Computed values

Crystal & Space group & Case & lab value & Method & Maximum spin magnetic moment on a single atom [Bohr magnetons] \\
\hline
NaV2O4 & Fd-3m & - & - & r²SCAN & 1.479 \\
CoCl2 & - & sheet, -0.75% uniaxial strain along a shortest lattice vector & - & GGA-PBE & 2.499 \\
iron phosphate & Cmcm & (001) biaxial strain, ε = +2% & FePO4 (Pnma): ordered moment = 4.15 μB (for Fe, at 2 K, by neutron diffraction, on a powder) & revTPSS & 4.070 \\
HgMnBa$_{2}$S$_{4}$ & P4/mmm & +4.5% shear, axes [100] and [001] & - & HSE & 4.214 \\